First-principles data

Compound & Space group & Case & Functional & Remark & Result & experiment \\
\hline
W$_2$HfC$_3$ & P$\bar{3}$m1, #164 & using the HfNb$_2$C$_3$ cell parameters & WC & - & density of states N(E) averaged over approximately E$_F$ ± 0.2 eV 0.484 states/eV per atom & - \\
Ga$_2$CuAuO$_4$ & P$\bar{6}$m2, #187 & at 4 GPa & MACE-MPA-0 (machine-learned potential) & without LO-TO splitting & highest-frequency Γ mode without LO–TO splitting 660 cm^-1 & - \\
Ca$_2$BeO$_3$ & Imm2, #44 & - & WC & - & electron band mass 1.01 mₑ & - \\
Rb2NbSeI2Br3 & Fmm2 & - & PET-MAD-S 1.6 (machine-learned potential) & without LO-TO splitting & highest-frequency Γ mode without LO–TO splitting 341 cm^-1 & - \\
Zr2MoAu & Fm-3m & - & GGA-PBEsol & - & calculated bandgap energy 0.0 eV & - \\
WTiC & P31m, #157 & - & GGA-PBEsol & - & bulk modulus 275 GPa & - \\
NiAs-type palladium monotelluride & - & +1.2% uniaxial deformation along [1$\bar{1}$00] & r²SCAN & - & atomic volume 22 Å3/atom & unstrained PdTe (P63/mmc): volume 21.17 Å³/atom (diffraction) \\
CuHf$_4$Sc & P4/mmm, #123 & - & rVV10 & - & atomic volume 21 Å3/atom & - \\
CuAlCo & I4mm, #107 & - & GGA-PBEsol & - & volumetric mass density 7.183 g/cm³; mean nearest-neighbour (NN) spacing 2.429 Å; length of lattice vector a 2.833 Å; unit-cell parameter c 8.607 Å; mean Al-site bond distance (CN = 12) 2.580 Å & - \\
Ga$_7$InSb$_8$ & F$\bar{4}$3m, #216 & - & r²SCAN & - & maximum phonon frequency at Γ (simulation cell) 218.2 cm^-1; ΔH$_{mix}$ relative to InSb (F$\bar{4}$3m) and GaSb (F$\bar{4}$3m) 11.37 meV per atom & - \\
InAuNi$_2$ & P4/mmm, #123 & using the Pd$_2$AuIn cell parameters & r2SCAN-L & doubtful & average Fermi velocity 2.561 10⁵ m/s & - \\
beta-tungsten monoboride & Cmcm, #63 & -1.2% uniaxial deformation along [010] & PET-OMat-S (machine-learned potential) & - & atomic volume 10 Å3/atom & unstrained WB (I41/amd): volume 10.27 Å³/atom (diffraction) \\
Al$_3$In$_3$P$_5$N & P3m1, #156 & - & r²SCAN & - & atomic volume 21 Å3/atom & - \\
zincblende cadmium selenide & - & -1% biaxial strain parallel to (110) & GGA-PBEsol & - & elastic strain energy 1.571 meV per atom; mean in-plane stress σ$_∥$ (positive = tensile) -0.761 GPa & - \\
InCu$_2$ & Fd$\bar{3}$m, #227 & - & HSE & - & atomic volume 15 Å3/atom & - \\
TiHfGe & P4/nmm & - & PBEsol+DMFT & - & max. long-lived d moment (PM state) 0.233 μB; maximum instantaneous local moment of a d shell 1.642 μB; m*/m$_{band}$ 1.159 & - \\
Cd$_5$Se$_3$Te$_2$ & R3m, #160 & +0.75% uniaxial deformation along [0001] & bond-order (force field) & without LO-TO splitting & highest-frequency Γ mode without LO–TO splitting 216 cm^-1 & - \\
Ag$_2$Hf & P6/mmm, #191 & - & r²SCAN & - & in-plane ρλ product 13.39 10⁻¹⁶ Ω m²; ρλ figure of merit for c-axis transport 7.835 10⁻¹⁶ Ω m² & - \\
AuZr & Cmcm, #63 & - & HSE & - & atomic volume 20 Å3/atom & - \\
Ti2GeO & R-3m & - & SevenNet-0 (machine-learned potential) & doubtful: the cell is unstable against strain in DFT & G$_{VRH}$ 46.90 GPa; aggregate Young's modulus Y (VRH) 128.3 GPa; elastic modulus C$_{11}$ 225.3 GPa; elastic modulus C$_{12}$ 115.6 GPa; elastic modulus C$_{13}$ 136.0 GPa; elastic modulus C$_{33}$ 226.3 GPa & - \\
Hf$_3$Se$_4$Te$_2$ & P$\bar{3}$m1, #164 & - & rVV10 & - & elastic modulus C$_{33}$ 41.62 GPa; elastic modulus C$_{44}$ 11.18 GPa; Poisson's ratio ν$_H$ in the Hill approximation 0.239 & - \\
Al$_5$Ni$_4$Ru & P4/mmm, #123 & - & MACE-MPA-0 (machine-learned potential) & - & G$_{VRH}$ 82.55 GPa; aggregate Young's modulus Y (VRH) 213.7 GPa; elastic modulus C$_{11}$ 242.4 GPa; elastic modulus C$_{12}$ 142.1 GPa; elastic modulus C$_{13}$ 133.5 GPa; elastic modulus C$_{33}$ 254.5 GPa & - \\
Ba4ZnCdAs4 & Cm & - & GGA-PBEsol & - & enthalpy of formation -1.0 eV per atom & - \\
SrMg2Ti2O7 & Imm2 & -1% uniaxial strain along [100] & rigid-ion Morse (force field) & doubtful & atomic volume 11 Å3/atom & - \\